DFT results

With r2SCAN, we obtain for hexagonal SrPt₃Si₂ (P6/mmm) a length of lattice vector a of 5.668 Å and a c-axis lattice parameter of 3.780 Å.

Calculations on trigonal Ca₆Sb₅P (P31m) with HSE06 (remark: doubtful: it includes the strain energy of another functional's geometry) yield a formation energy per atom of -1.01 eV per atom.

Calculations on CaO2 (Immm) with HSEsol yield a calculated energy band gap of 4.11 eV.

With PBEsol, we obtain for tetragonal CaAuCuGe₂ (I-4m2) a softest optical mode frequency at q = 0 (negative if unstable) of 27.11 1/cm.

With HSEsol, we obtain for tetragonal Ni₅CuAl₄ (P4/mmm) a calculated energy band gap of 0.00 eV.

Calculations on P substituting for O (site 6 of 6) in Sr4Hf3ZrO12 (P-1) (1 in 24) with r2SCAN50 yield a calculated E_LUMO − E_HOMO of 4.514 eV, a total spin moment ms of the cell of 1 μB and a largest local spin magnetic moment μ_spin of 0.515 μB.

With DD-RSH-CAM, we obtain for rhombohedral Ca₂NH (R-3m) a calculated widest gap in the density of states around EF of 3.591 eV and a calculated E_LUMO − E_HOMO of 3.591 eV.

With PBEsol, we obtain for a tantalum-on-titanium substitution in tetragonal TiNb₂Ga₂ (P4/mbm) (site fraction 1/6) a substitution energy E_sub of -0.03 eV.

Calculations on tetragonal Zr₂TaFe (P4mm) with LDA yield a N(E) within ~0.2 eV of EF of 1.115 states/eV per atom, an average vF of 2.597 10⁵ m/s, a DOS spin polarization near EF of 1.78 % and a largest local spin magnetic moment μ_spin of 0.776 μB.

Calculations on the cubic BaPdSi(001) surface (P2₁3) (10.0 Å thick layer) with PBEsol yield a work function φ of 3.05 eV.

Calculations on a neutral W interstitial in Ba2La2ZnW2O12 (R-3) (38-atom cell, from the pure elements) with r2SCAN+D3(BJ) (remark: doubtful: it includes the strain energy of another functional's geometry) yield a defect formation enthalpy ΔHf of 5.31 eV.

Calculations on monoclinic Sn₂SiS₄ (Cm) with PBEsol (remark: doubtful: it relaxed to a cell whose proportions differ from the given one's by over 8%) yield a formation energy per atom of -0.52 eV per atom.

Calculations on monoclinic Y₃Sc₇ (C2/m) with PET-OMat-S (machine-learned potential) yield a formation energy per atom of 0.07 eV per atom.

With HSE12s, we obtain for Y2MnPt3Si4 (P-4m2) a N(E) within ~0.4 eV of EF of 0.397 states/eV per atom.

Calculations on the tetragonal CsCuCoS₂(100) surface (I-4m2) (5.7 Å thick layer) with r2SCAN (remark: doubtful) yield a work function φ of 3.66 eV.

With PBEsol, we obtain for tetragonal YbFe₄Ge₂ (P4₂/mnm) a length of lattice vector a of 7.062 Å, a c-axis lattice parameter of 3.776 Å, a ρ_calc of 9.552 g cm⁻³, an average nearest-neighbor distance ⟨dNN⟩ of 2.408 Å and a minimum interatomic distance of 2.316 Å. When it is measured, a = 7.228, c = 3.876 Å (diffraction).